DFT results

Heusler MnNi2Ge, at 7.5 GPa by SevenNet-0 (machine-learned potential) → cell volume per atom 11.6 Å³/atom
monoclinic Ga4Al2P3As3 (Cm, No. 8), under uniaxial strain of +1% in the [010] direction by PBE → cell volume per atom 22.3 Å³/atom
rhombohedral PbGeCO (R3m, No. 160) by SevenNet-0 (machine-learned potential) → cell volume per atom 17.4 Å³/atom
cubic Al4SbAs3 (P-43m, No. 215), +0.75% isotropic strain within the (001) plane by GFN1-xTB (tight binding) → cell volume per atom 22.7 Å³/atom
monoclinic ZrTiSi2 (P21/m, No. 11), -4.5% isotropic strain within the (100) plane by PBEsol → cell volume per atom 15.0 Å³/atom
tetragonal La2Sc2SnSi (I4mm, No. 107), +1% isotropic strain within the (001) plane by PBEsol → cell volume per atom 26.6 Å³/atom
NbSiC2 (P63mc), at 12 GPa by rVV10 → cell volume per atom 11.9 Å³/atom
SrHfSb2Se2 (P4mm) by PBE → cell volume per atom 26.2 Å³/atom
cubic tantalum (Im-3m, No. 229) by EAM (force field) → cell volume per atom 18.0 Å³/atom; vs experiment: volume = 18.01 Å³/atom (diffraction)
tetragonal CaSn2ZnSe4 (P4mm, No. 99) by rev-vdW-DF2 → cell volume per atom 25.9 Å³/atom
rhombohedral Bi2RuFeO6 (R3, No. 146), -1.5% isotropic strain within the (0001) plane by PBE → cell volume per atom 12.7 Å³/atom
tetragonal GeSi2 (I-4m2, No. 119) by GFN1-xTB (tight binding) → cell volume per atom 22.7 Å³/atom
monoclinic Ti3Hf2C2N3 (Cm, No. 8), -3% isotropic strain within the (010) plane by SevenNet-0 (machine-learned potential) → cell volume per atom 10.4 Å³/atom
marcasite FeS2 (Pnnm), +2% biaxial strain in the (001) plane by r²SCAN → cell volume per atom 13.9 Å³/atom; vs experiment: unstrained FeS2 (Pnnm): volume = 13.61 Å³/atom (diffraction)
L10 TiGa, +1.2% isotropic strain within the (001) plane by r²SCAN → cell volume per atom 15.6 Å³/atom
rhombohedral Sc3InN4 (R-3m, No. 166) by PBEsol → cell volume per atom 11.5 Å³/atom
trigonal Ta3Nb4VC4 (P3m1, No. 156) by MACE-MPA-0 (machine-learned potential) → cell volume per atom 13.6 Å³/atom
monoclinic NbMo7 (C2/m, No. 12) by RPBE → cell volume per atom 16.3 Å³/atom
orthorhombic MgGe3O4 (Amm2, No. 38) by rev-vdW-DF2 → cell volume per atom 14.7 Å³/atom
trigonal Te (P3121), -0.5% biaxial strain in the (0001) plane by PBE → cell volume per atom 34.8 Å³/atom; vs experiment: unstrained Te (P3221): volume = 33.77 Å³/atom (diffraction)
MgZn4S5 (R3m), +1.5% biaxial strain in the (0001) plane by r²SCAN → cell volume per atom 20.6 Å³/atom
rhombohedral Co2PCl (R3m, No. 160) by LDA (remark: doubtful: it relaxed to a cell whose proportions differ from the given one's by over 8%) → cell volume per atom 15.0 Å³/atom
zincblende gallium antimonide by vdW-DF2 → cell volume per atom 33.8 Å³/atom
cubic zirconium carbide by SCAN → cell volume per atom 13.0 Å³/atom; vs experiment: volume = 12.98 Å³/atom (298 K, diffraction)